Calculations on the (100) face of monoclinic CoTi2S4 [C2/m, monoclinic] (5.5 Å film) with GGA-PBEsol yield a magnetic moment of 0.24 μB/atom.

Calculations on orthorhombic CoIrAl2O8 [Immm, orthorhombic] with r2SCAN+rVV10 yield a magnetic moment of 0.16 μB/atom.

With PBEsol+SOC, we obtain for monoclinic MoTlOCl4 [C2, monoclinic] a magnetic moment of 0.14 μB/atom.

Calculations on the (010) face of orthorhombic VPd5 [Cmmm, orthorhombic] (11.4 Å film) with GGA-PBEsol yield a magnetic moment of 0.06 μB/atom.

Calculations on a sheet of VSnS4 [Pmn21] (2 layers) with rVV10 yield a magnetic moment of 0.12 μB/atom.

Calculations on perovskite GdTiO3 with PBEsol+U+SOC yield a magnetic moment of 1.40 μB/atom. In the lab, it shows a saturation moment per atom of 1.2 μB (single crystal, magnetometry).

Calculations on the (110) face of cubic FrRbMnF6 [F-43m, cubic] (9.4 Å film) with HISS yield a magnetic moment of 0.33 μB/atom.

Calculations on hexagonal Fe3GeTe2 [P63/mmc, hexagonal] with TM yield a magnetic moment of 1.08 μB/atom. Experimentally, it has a saturation moment per atom of 0.7391 μB (2 K, vibrating-sample magnetometry).

With r²SCAN, we obtain for the (001) face of rock-salt CrN [Fm-3m, cubic] (6.1 Å film) (remark: not the ground state) a magnetic moment of 1.49 μB/atom.

With HSE12s, we obtain for monoclinic V2Sn3Se10 [C2/m, monoclinic] a magnetic moment of 0.21 μB/atom.

With r2SCAN+rVV10, we obtain for the (100) surface of Rh4Ni5 [I4/mmm] (15.5 Å film) a magnetic moment of 0.93 μB/atom.

With GGA-PBEsol, we obtain for the (110) face of tetragonal Hf3TaMn4 [P4/mmm, tetragonal] (10.9 Å film) a magnetic moment of 0.52 μB/atom.

Calculations on monoclinic Co2Ag2Cu [C2/m, monoclinic] with r²SCAN yield a magnetic moment of 0.75 μB/atom.

Calculations on the (100) surface of BaEu2NiO5 [Immm] (3.8 Å film) with r²SCAN (remark: doubtful: the cell isn't fully relaxed) yield a magnetic moment of 1.56 μB/atom.

With r²SCAN, we obtain for the (010) surface of Fe4Co4PtNi [Amm2] (7.2 Å film) a magnetic moment of 2.03 μB/atom.

With HSE, we obtain for the (110) face of tetragonal Fe5GaAl4 [P4/mmm, tetragonal] (4.0 Å film) a magnetic moment of 1.36 μB/atom.

With r²SCAN, we obtain for the (110) surface of VO2 [I4/m] (14.1 Å film) a magnetic moment of 0.33 μB/atom.

With optPBE-vdW, we obtain for the (110) surface of Pt2NiAg [P4/mmm] (3.9 Å film) a magnetic moment of 0.34 μB/atom.

With HSE, we obtain for the (100) face of tetragonal YFeGe [I4/mmm, tetragonal] (8.0 Å film) a magnetic moment of 0.73 μB/atom.

With optB88-vdW, we obtain for the (10-11) face of trigonal SrMn2F6 [P-31m, trigonal] (7.0 Å film) a magnetic moment of 1.11 μB/atom.

Calculations on monoclinic Co2Pt2Ni3 [Cm, monoclinic] with BEEF-vdW yield a magnetic moment of 0.84 μB/atom.

Calculations on the (110) face of cubic TaCo2In [Fm-3m, cubic] (8.6 Å film) with r²SCAN yield a magnetic moment of 0.39 μB/atom.

Calculations on a film with its surfaces parallel to the (001) planes of CmAs (about 12 Å thick, with Y for the outermost Cm) with r²SCAN yield a magnetic moment of 1.75 μB/atom.

Calculations on the (100) face of monoclinic Pd7Ni5 [C2/m, monoclinic] (5.4 Å film) with r²SCAN yield a magnetic moment of 0.54 μB/atom.

Calculations on the (010) face of monoclinic Gd2Si2O7 [P21/c, monoclinic] (11.0 Å film) with HSE yield a magnetic moment of 1.27 μB/atom.

Calculations on the (11-20) face of trigonal BaNbRhO6 [P312, trigonal] (7.9 Å film) with GGA-PBEsol yield a magnetic moment of 0.07 μB/atom.

Calculations on a sheet of AgCoCl3 [Cmc21] (2 layers) with r2SCAN+D3(BJ) (remark: not the ground state) yield a magnetic moment of 0.60 μB/atom.

Calculations on triclinic La4CoNi3O10 [P-1, triclinic] with HISS yield a magnetic moment of 0.28 μB/atom.

With optB86b-vdW+SOC, we obtain for monoclinic CuSO4 [P21/m, monoclinic] (remark: not the ground state) a magnetic moment of 0.17 μB/atom.

With HISS, we obtain for the (010) face of monoclinic NbVSb4 [Cm, monoclinic] (3.6 Å film) a magnetic moment of 0.32 μB/atom.

Calculations on orthorhombic YbVO3 [Pnma, orthorhombic] with GGA-PBEsol (remark: doubtful) yield a magnetic moment of 0.20 μB/atom.

Calculations on a (110) film of Ni4Zn (about 12 Å thick ({210} on the underlying cubic axes), with Cu for the outermost Ni) with BEEF-vdW yield a magnetic moment of 0.18 μB/atom.